When Cs4Au2AsP [Amm2] (under uniaxial strain of -0.8% in the [100] direction) is calculated with M06, the calculated band gap is 2.07 eV. When CdMgTiSe4 [I-4] is calculated with DFT (r2SCAN), the energy of formation is -1.07 eV per atom. When alpha-AgAlO2 (under uniaxial strain of -0.75% in the [11-20] direction) is calculated with DFT (PBEsol) (remark: doubtful), the hole mass (harmonic mean over directions) is 1.087 m_e. We ran G0W0+BSE on RbZnInCl6 [P312] (on the lattice of CsZnInCl6) and found that its binding energy of the lowest direct exciton is 1.342 eV, its energy of the lowest bright exciton is 5.426 eV and its refractive index at 589 nm with excitons is 1.721. We ran PBEsol+DMFT on B20 CoGe ((001) plane strained biaxially by -3.6%, remaining dimensions unchanged) and found that its calculated band gap is 0.00 eV. In experiments on unstrained CoGe (P213), the band gap is 0 eV (metallic, no gap). When Y3RuSn3Ge2 [P-62m] (under uniaxial strain of +1.5% in the [1-100] direction) is calculated with DFT (r2SCAN), the density of states within about 0.2 eV of the Fermi level is 0.479 states/eV per atom, the energy relative to the unstrained cell is -1.925 meV/atom and the uniaxial stress, positive in tension is -0.986 GPa. We ran DFT (PBEsol) on Zr4FeIr3 [I4/mmm] and found that its bulk modulus is 190 GPa. We ran DFT (r2SCAN) on hcp La and found that its elastic constant C13 is 16.19 GPa, its elastic constant C33 is 46.57 GPa, its elastic constant C44 is 7.40 GPa, its Poisson's ratio (Hill average) is 0.312, its longitudinal speed of sound in a polycrystal is 2.521 km/s and its transverse speed of sound in a polycrystal is 1.317 km/s. Experiment gives La (dhcp, P63/mmc) a Poisson's ratio of 0.28 (300 K). Experiment gives La (hexagonal, P63/mmc) a longitudinal speed of sound of 2770 m/s (293 K). Experiment gives La (α, P63/mmc) a transverse speed of sound of 1540 m/s. We ran DFT (r2SCAN) on CaPdSn2 [Cmcm] (under 6 GPa) and found that its volume is 21.6 Å³ per atom. We ran WC on Ag3Cu2F7 [I4/mmm] (under 16 GPa) and found that its calculated band gap is 0.00 eV. When Cu2HgSnSSe3 [Cm] is calculated with vdW-DF-cx, the volume is 24.4 Å³ per atom. We ran r2SCAN+D3(BJ) on Nb3TeS5 [P31m] and found that its density of states within about 0.2 eV of the Fermi level is 0.598 states/eV per atom. When Li2GeBr4 [I4/mmm] is calculated with rev-vdW-DF2, the volume is 29.3 Å³ per atom. We ran MACE-MPA-0 (machine-learned potential) on B19 TiAu [Pmma] (under 5 GPa) and found that its volume is 16.4 Å³ per atom. In experiments on TiAu (Pm-3m) at ambient pressure, the volume is 17.23 Å³/atom (diffraction). We ran Stillinger-Weber (force field) on Hg5SSeTe3 [R3m] and found that its lowest optical phonon at the zone centre (negative if imaginary) is 22.75 cm⁻¹. When MgYAg2 [P6_3/mmc] (lattice fixed to that of MgYCu2) is calculated with DFT (r2SCAN), the mean distance to the nearest neighbour is 2.734 Å and the mean distance from the Ag site to its 11 nearest neighbours is 2.861 Å. When Cd2CoC10N4O8H14Cl4 [P-1] is calculated with DFT (PBEsol) (remark: doubtful; without LO-TO splitting), the top optical phonon is 3361 cm⁻¹. We ran EAM (force field) on Ti2Ta5 [I4/mmm] (remark: without LO-TO splitting) and found that its top optical phonon is 245 cm⁻¹. We ran rVV10 on beta-SnSe [Cmcm] and found that its hole mass (harmonic mean over directions) is 0.090 m_e. Experiment gives SnSe (Pnma) a hole mass of 0.35 m_e (photoemission). When Ti2Pt2InSb [I-42d] (under biaxial strain of +1.2% in the (001) plane) is calculated with hybrid DFT (HSE06), the lattice constant a is 6.233 Å, the lattice constant c is 12.21 Å, the density is 10.11 g/cm³, the mean distance to the nearest neighbour is 2.670 Å, the shortest distance from Ti to its first shell of neighbours is 2.676 Å and the longest distance from Ti to its first shell of neighbours is 3.117 Å. We ran PET-MAD-S 1.6 (machine-learned potential) on Sc2AuGa3 [P3m1] (applied [0001]–[11-20] shear of +3.6%) and found that its energy relative to the unstrained cell is 4.688 meV/atom and its shear stress is 2.256 GPa. We ran SevenNet-l3i5+D3(BJ) (machine-learned potential) on Sn3SiO8 [C222] and found that its lowest optical phonon at the zone centre (negative if imaginary) is 67.21 cm⁻¹. We ran DFT (r2SCAN) on Lu3Cu3SeS5 [P31m] (applied [1-100]–[11-20] shear of +3%) and found that its calculated smallest direct gap is 2.145 eV. When Mg2NiCu3 [R-3m] is calculated with EAM (force field), the lowest optical phonon at the zone centre (negative if imaginary) is 82.85 cm⁻¹. We ran SOGGA on Sr3Sc2O7 [I4/mmm] (+1.5% biaxial strain in the (001) plane, other dimensions held) and found that its calculated band gap is 0.00 eV. We ran MACE-MPA-0 (machine-learned potential) on Zr2Li3Ga [Fmmm] and found that its energy of formation is 0.01 eV per atom. We ran PBEsol+DMFT on Ni5AgSe [P4/mmm] and found that its largest lasting moment of a d shell in the paramagnet is 0.308 μB, its largest instantaneous moment of a d shell is 1.013 μB and its mass enhancement of the quasiparticles is 1.892. We ran hybrid DFT (HSE06) on Y3TiO6 [R3] and found that its net moment is 0.10 μB per atom. We ran r2SCAN+D3(BJ) on Xe [Fm-3m] and found that its onset of strong absorption (10 per μm) is 7.667 eV, its reflectance at 589 nm is 4.721 %, its refractive index at 589 nm is 1.555, its extinction coefficient at 589 nm is 0.000, its refractive index at 193 nm is 1.806 and its extinction coefficient at 193 nm is 0.000. Experimentally, Xe (solid, Fm-3m) has a refractive index of 1.49 (40 K). We ran BEEF-vdW on Ba2Y2O4IBr [P4mm] (remark: doubtful: it includes the strain energy of another functional's geometry) and found that its energy of formation is -2.91 eV per atom. When Ti8NiZn3 [P4/mmm] is calculated with hybrid DFT (HSE06), the calculated band gap is 0.00 eV. We ran DFT (r2SCAN) on Pb2Sn3HgTe6 [C2/m] (under uniaxial strain of -2.4% in the [010] direction) and found that its longest distance from Hg to its first shell of neighbours is 3.309 Å and its mean transverse strain is 0.860 %.